{"formula": "pyrite-type GeO2", "case": "under an applied pressure of 12 GPa", "xc": "DFT-PBEsol", "lattice constant a [Å]": 4.645, "density [g/cm³]": 6.934, "mean distance to the nearest neighbour [Å]": 1.898, "shortest distance from Ge to its first shell of neighbours [Å]": 1.898, "longest distance from Ge to its first shell of neighbours [Å]": 1.898, "change in volume [%]": -4.131, "experiment": "GeO2 (amorphous) at ambient pressure: density 3.65 g/cm³ (293 K)"}
{"formula": "monoclinic Sc4Se3Te3", "sg": "Pm, no. 6", "xc": "DFT (LDA)", "remark": "doubtful: it includes the strain energy of another functional's geometry", "energy of formation [eV/atom]": -1.5}
{"formula": "Cs2FCl", "sg": "P4/mbm", "xc": "vdW-DF-C09", "lowest optical phonon at the zone centre (negative if imaginary) [cm⁻¹]": 17.36}
{"formula": "rhombohedral Sn4As3", "sg": "R-3m, no. 166", "case": "uniaxial strain ε = +3.6% along [1-100]", "xc": "optB88-vdW", "volume [Å³/atom]": 28, "experiment": "unstrained Sn4As3 (R-3m): volume 24.76 Å³/atom (diffraction)"}